formula; space group; case; functional; remark; result; observed
SrLaCo2N2; P-4m2; -; PBEsol+DMFT; -; "largest lasting magnetic moment of any d shell in the paramagnetic regime 0.914 Bohr magnetons; largest instantaneous d-electron local moment 1.652 Bohr magnetons; quasi-particle mass in units of the bare band mass 2.806"; -
Pb4CGe3; Amm2; -; MS1; -; computed electronic band gap 0.00 eV; -
AgMg2AlTe4; I-42m; at 1.5 GPa; DFT-r2SCAN; -; frequency of the lowest Γ-point optical mode (negative values denote imaginary frequencies) 36.63 cm⁻¹; -
SrZn2O3; Immm; -4.5% biaxial strain in the (001) plane; DFT-r2SCAN; -; computed direct band gap 2.494 eV; -
SrMgAg2; R-3m; -; DFT-HSE06; -; Debye temperature Θ_D from the average sound velocity 201.9 K; -
In4AsP3; Cm; -; GFN1-xTB (tight binding); -; Debye temperature Θ_D from the average sound velocity 239.6 K; -
Cu3CdZn2O6; P3m1; -; DFT-PBEsol; -; magnetic moment 0.00 μB per atom; -
Hg4ZnSe5; R3m; -; PET-OMat-S (machine-learned potential); -; cell volume per atom 29.3 Å3/atom; -
RaMg2S2O; Immm; -; DFT-PBEsol; -; E_f -1.85 eV per atom; -
YScAl2N4; C2/m; +1.2% biaxial strain in the (010) plane; MACE-MPA-0+D3(BJ) (machine-learned potential); -; cell volume per atom 10.7 Å3/atom; -
beta-MgAgSb; P4/nmm; +0.75% biaxial strain in the (100) plane; DFT-PBEsol; -; frequency of the lowest Γ-point optical mode (negative values denote imaginary frequencies) 40.64 cm⁻¹; -
SrAg2Zn; R-3m; -; rev-vdW-DF2; -; cell volume per atom 23.9 Å3/atom; -
Sr2CaAl; P4/mmm; -; MACE-MPA-0 (machine-learned potential); -; cell volume per atom 39.2 Å3/atom; -
MgY2F8; C2/m; -1.5% uniaxial strain along [010]; DFT-PBEsol; -; "E(ε) − E(0) 1.636 meV/atom; uniaxial normal stress (compression negative) -2.709 GPa"; -
PbGe3; R3m; -; DFT-PBEsol; -; incompressibility 51 GPa; -
beta-CuCNS; P63mc; +0.5% biaxial strain in the (10-10) plane; SCAN0; -; computed electronic band gap 4.13 eV; unstrained CuCNS (P63mc): band gap 3.6 eV
Rh5Ge3; Cmmm; -; DFT-HSE06; without LO-TO splitting; highest-frequency Γ mode without LO–TO splitting 310 cm⁻¹; -
AgZn2GaO4; I-42m; -; DFT-PBEsol; without LO-TO splitting; highest-frequency Γ mode without LO–TO splitting 630 cm⁻¹; -
CaMgGe; F-43m; -; DFT-HSE06; -; average electron effective mass 0.33 m0; -
BaAgGa3; I4mm; -; MACE-MPA-0 (machine-learned potential); without LO-TO splitting; highest-frequency Γ mode without LO–TO splitting 144 cm⁻¹; -
TiMo4Al3; I4/mmm; -; DFT-PBEsol; without LO-TO splitting; highest-frequency Γ mode without LO–TO splitting 378 cm⁻¹; -
post-perovskite magnesium metasilicate; -; +1% uniaxial strain along [010]; DFT-PBEsol; -; cell volume per atom 8.2 Å3/atom; unstrained MgSiO3 (Pbca): volume 10.39 Å³/atom (diffraction)
RbTlI2O6; Pm; -; HSE12s; without LO-TO splitting; highest-frequency Γ mode without LO–TO splitting 856 cm⁻¹; -
Li2AgBiBr6; R3; +3% biaxial strain in the (0001) plane, other dimensions held; DFT-r2SCAN; -; "mean nearest-neighbour distance 2.787 Å; distance from lithium to the closest atom in its first coordination shell 2.698 Å; largest Li–ligand distance in the first coordination shell 3.096 Å"; -
dimanganese arsenide; P4/nmm; +3% uniaxial strain along [100], other dimensions held; mTASK; -; magnetic moment 2.93 μB per atom; -
CoNi3Pd2; P2/m; -; PBEsol+DMFT; -; computed electronic band gap 0.00 eV; -
Tl2NaRhF6; Fm-3m; -; DFT-PBEsol; -; "polycrystalline shear modulus in the Voigt-Reuss-Hill approximation 20.57 GPa; E_VRH 54.34 GPa; elastic stiffness c11 92.41 GPa; elastic stiffness c12 29.55 GPa; elastic stiffness c44 15.39 GPa"; -
In4PSb3; R3m; -1.5% biaxial strain in the (0001) plane; PET-OMAD-S (machine-learned potential); -; "E(ε) − E(0) 3.929 meV/atom; direction-averaged in-plane stress σ_ip (positive for tension) -1.338 GPa"; -
La2Fe2O3S2; I4/mmm; -; DFT-r2SCAN; -; cell volume per atom 16.2 Å3/atom; -
SrGa2SiN4; I-42m; -; PET-MAD-S 1.6 (machine-learned potential); -; "elastic stiffness c44 119.9 GPa; Hill-averaged Poisson ratio 0.281; polycrystalline longitudinal sound velocity 6.923 km s⁻¹; isotropic aggregate V_S 3.822 km s⁻¹; Debye temperature Θ_D from the average sound velocity 551.4 K"; -
rutile iridium(IV) oxide; -; -2% uniaxial strain along [100]; PET-OMAD-S (machine-learned potential); -; frequency of the lowest Γ-point optical mode (negative values denote imaginary frequencies) 159.7 cm⁻¹; -
BaSrMgMoO6; F-43m; -; DD-r2SCANH; -; computed electronic band gap 4.21 eV; -